DFT results

[DFT-r2SCAN] tetragonal Hf₃Si₂ (hafnium silicide) (No. 127), (100) face, 3.5 Å film: γ_surf = 2.56 J m⁻²
[DFT (LDA)] orthorhombic Pb₃ZrTi₂O₉ (lead zirconium titanium oxide) (No. 25), antimony replacing lead (site 2 of 2), 1 in 6 (remark: doubtful: it includes the strain energy of another functional's geometry): ΔE_sub = 1.45 eV
[HSE06@PBE] rhombohedral K₂ClBr (No. 166), (101̄0) face, 6.4 Å film: theoretical E_g (direct) = 4.678 eV
[DFT-PBEsol] tetragonal YRu₂P₂ (yttrium ruthenium phosphide) (No. 139), (100) face, 4.0 Å film: mean nearest-neighbour (NN) spacing = 2.389 angstrom, film thickness measured between the outermost atomic centers = 2.075 angstrom, minimum nearest-neighbour distance = 2.274 angstrom
[DFT (LDA)] PdNb2S6 (C2/m), sheet, 2 layers: WF = 5.71 eV
[DFT-PBE] tetragonal copper cadmium germanium selenide, neutral vacancy on the germanium sublattice, 32-atom cell, from the pure elements: formation energy = 2.48 eV
[DFT-PBEsol] tetragonal silicon ditelluride (No. 122), (110) face, 6.7 Å film: ionization potential = 5.16 eV
[DFT-r2SCAN] triclinic InGa₅As₂P₄ (No. 1) (remark: doubtful: it includes the strain energy of another functional's geometry): ΔE_f = -0.45 eV atom⁻¹
[PET-OMAD-S (machine-learned potential)] zinc-blende gallium arsenide (No. 216): mean atomic volume = 22.7 Å3/atom; vs measured: volume 22.59 Å³/atom (diffraction)
[PBE0] monoclinic ScAl₇N₈ (scandium aluminum nitride) (No. 8), mercury replacing aluminum (site 3 of 5), 7.14% Hg: theoretical max. energy gap near E_F = 2.764 eV, theoretical energy of the lowest unoccupied state relative to the highest occupied state = 1.074 eV, total spin moment m_s of the cell = 1 μB, maximum spin magnetic moment on a single atom = 0.238 μB
[DFT-PBE] monoclinic PtNiGe₂ (platinum nickel germanide) (No. 11), (010) face, 5.4 Å film (remark: doubtful: it includes the strain energy of another functional's geometry): γ_surf = 1.38 J m⁻²
[MACE-MPA-0 (machine-learned potential)] orthorhombic CdAgPO₄ (No. 63): ΔE_f = -1.67 eV atom⁻¹
[DFT (LDA)] Ti2CS (P63/mmc), (11-20) surface, 7.9 Å film: WF = 4.09 eV
[DFT-PBEsol] GaAl3N4 (P-43m), Se substituting for N, 1 in 16: lattice parameter along the a axis = 4.481 angstrom, avg. dopant–NN distance (4 neighbors) = 2.345 angstrom, change in average atomic volume = 5.135 %
[DFT (LDA)] rhombohedral CdZrN₂ (cadmium zirconium nitride) (No. 166), sulfur replacing nitrogen, 1 in 14 (remark: doubtful: it includes the strain energy of another functional's geometry): ΔE_sub = 0.90 eV
[DFT-PBE] Co2NiSi6 (Immm), (100) surface, 5.7 Å film: γ_surf = 1.63 J m⁻²
[SevenNet-l3i5+D3(BJ) (machine-learned potential)] rhombohedral MoSTe (No. 160), nanosheet, 1 layer: ΔE_f = -0.46 eV atom⁻¹
[HSE06@PBE] wurtzite-derived magnesium germanium nitride, (100) face, 5.6 Å film: ionization potential = 5.81 eV
[DFT-PBEsol] TiAl (P-6m2), (11-20) surface, 7.1 Å film: WF = 3.46 eV
[DFT-PBEsol] InSi26C27 (F-43m) (remark: doubtful: the moment doesn't fit the electron count, so bands are partly filled on this k-mesh): maximum spin magnetic moment on a single atom = 0.061 μB
[vdW-DF-cx] orthorhombic SnSi₂CGe₂ (No. 44), (010) face, 3.8 Å film: WF = 4.51 eV
[PBE+D3] GeSiP2 (Cm), sheet, 2 layers (remark: doubtful): ionization potential = 4.88 eV
[optB88-vdW] In2GaAl3Sb6 (Cm) (remark: doubtful: the gap is so narrow that the bands may be crossed or inverted): theoretical bandgap energy = 0.13 eV
[optB88-vdW] monoclinic Be₂Al₃GaO₈ (beryllium aluminum gallium oxide) (No. 6), silicon replacing aluminum (site 2 of 3), 1 in 9 (remark: doubtful: it includes the strain energy of another functional's geometry): ΔE_sub = 2.92 eV
[DFT-PBEsol] SnSi3 (P-4m2) (remark: doubtful: the gap is so narrow that the bands may be crossed or inverted): theoretical bandgap energy = 0.09 eV
[DFT-PBE] HgZn3S3Se (P3m1): lattice parameter along the a axis = 3.959 angstrom, unit-cell edge length c = 13.24 angstrom
[DFT-PBEsol] rhombohedral SiC₃ (No. 160), neutral vacancy on the carbon sublattice (next to 4 C), under -0.75% of biaxial strain in the (0001) plane ({111} on the underlying cubic axes), 28-atom cell: total spin moment m_s of the cell = 2 μB, maximum spin magnetic moment on a single atom = 0.176 μB
[DFT (LDA)] monoclinic ZrTiSe₄ (zirconium titanium selenide) (No. 10) (remark: doubtful: it includes the strain energy of another functional's geometry): ΔE_f = -1.23 eV atom⁻¹
[DFT-PBE] zinc-blende aluminum phosphide: mean atomic volume = 20.9 Å3/atom
[rev-vdW-DF2] orthorhombic Pt₂GeSi (No. 26), (010) face, 18.1 Å film: γ_surf = 1.88 J m⁻²
[DFT (LDA)] W4SeS7 (R3m), sheet, 2 layers: theoretical E_g (direct) = 1.664 eV
[DFT-PBEsol] cubic CdHg₃Te₄ (cadmium mercury telluride) (No. 215): mean atomic volume = 34.5 Å3/atom